DFT results

LaBi₂O₄Cl (P4/mmm, #123)
functional: HSE06
theoretical band gap E_g: 2.23 eV
measured: LaBi2O4Cl (P21/c): band gap 2.79 eV (powder, optical absorption edge)

Ti6MoCo5 (Immm), (001) surface
functional: r²SCAN
WF: 4.28 eV

ordered AgTe₀.₅S₁.₅ (Cc, #9)
functional: r²SCAN
crystallographic density D_x: 5.14 g cm⁻³
ΔE vs. competing phases: -15 meV/atom
E_coh: 2.90 eV per atom

D011 nickel trialuminide
functional: Meep, on r2SCAN
dense-line contrast of the mask: 92.1 %
best focus (BF) difference between two pitches on the photomask: 15.2 nm